Simulation summary

formula	symmetry	case	method	remark	magnetization M [μB/atom]	experiment
Mn4N	No. 221	uniaxially strained by -1.6% along [111]	LDA	-	0.33	unstrained Mn4N (Pm-3m): saturation moment per atom = 0.192 μB (0 K)
inverse Heusler Mn2CoAl	F-43m	-	WC	doubtful	0.50	saturation moment per atom = 0.487 μB (inverse Heusler, arc-melted)
CrInAl2	No. 139	-	PBEsol+SOC	-	0.00	-
D022 VPt3	-	uniaxially strained by -3% along [001]	GGA-PBEsol	-	0.05	unstrained VPt3 (I4/mmm): saturation moment per atom = 0.025 μB (4.2 K, high-field magnetization to 150 kOe)
Fe4Ir2GaGe	P-4m2	-	GGA-PBEsol	-	1.20	-
CoCu	No. 221	-	r²SCAN	-	0.88	-
FeCu3Ni3	No. 160	-	BEEF-vdW	-	0.57	-
ferberite (FeWO4)	No. 13	+2.25% biaxial strain parallel to (001), zero out-of-plane strain	HSE	-	0.67	-
C14H24N2NiO15P4	C2/c	-2% biaxial strain in the (001) plane	N12-SX	-	0.03	-
L10 FePt	No. 123	at 2 gigapascals	GGA-PBEsol	-	1.59	FePt (P4/mmm) at ambient pressure: net moment = 1.7 μB/atom
Dy2O2Se	No. 164	-	GGA-PBEsol	-	2.00	-
Rh5PtNi4	No. 156	uniaxially strained by -2.4% along [0001]	HSE	doubtful: the cells may be in different spin or electronic states, so their differences needn't come from the stated change	0.84	-
antifluorite K2ReCl6	-	-	LDA	not the ground state	0.33	-
Mo3Pt3Co2	No. 25	+3% shear deformation between [001] and [100]	BLYP	-	0.35	-
UMo6S8	No. 148	ε_biax = +1% in the (10-10) plane	GGA-PBEsol	-	0.13	-
Ta2Cr2AlC3	P63/mmc	-0.5% biaxial strain in the (0001) plane	r²SCAN	-	0.37	-
MoAgCl6	No. 148	uniaxially strained by +2% along [1-100]	HSE	-	0.12	-
Sn3VS2Se6	No. 156	-	rev-vdW-DF2	-	0.10	-
NpH3	P-3m1	+2.4% biaxial strain in the (0001) plane	GAM	-	0.00	-
Cr4PdAlS8	No. 216	parallel magnetic moments	r²SCAN	-	0.79	-
CoPt7	No. 225	-	r²SCAN	doubtful	0.55	-
Co2AgAl	No. 123	-	HSE	doubtful: it relaxed to a cell whose proportions differ from the given one's by over 8%	0.86	-
Ag2MnSeO6	R3	spins 120° spiral	BLYP	-	0.00	-
Sr2CuFeO3Se	P4/nmm	-	LDA	-	0.54	-
BaIrSiO6	No. 149	+4.5% shear deformation between [0001] and [11-20]	GGA-PBEsol	-	0.14	-
Ti4CrMoCo2	P4/mmm	-	r²SCAN	-	0.39	-
TiWMoCo	No. 44	-	LDA	-	0.18	-
Co4Au5	I4/mmm	spins alternating (001) planes	r²SCAN	-	0.00	-
MnNi2Al5	No. 139	-	LDA	-	0.28	-
TaCo4Ga3	I4/mmm	-	mBEEF	-	0.34	-
Zr2Mn6B	No. 225	up-up-down spin configuration	AM05	doubtful	0.45	-
Ta2Mo5Co	No. 47	-	r2SCAN+rVV10	-	0.21	-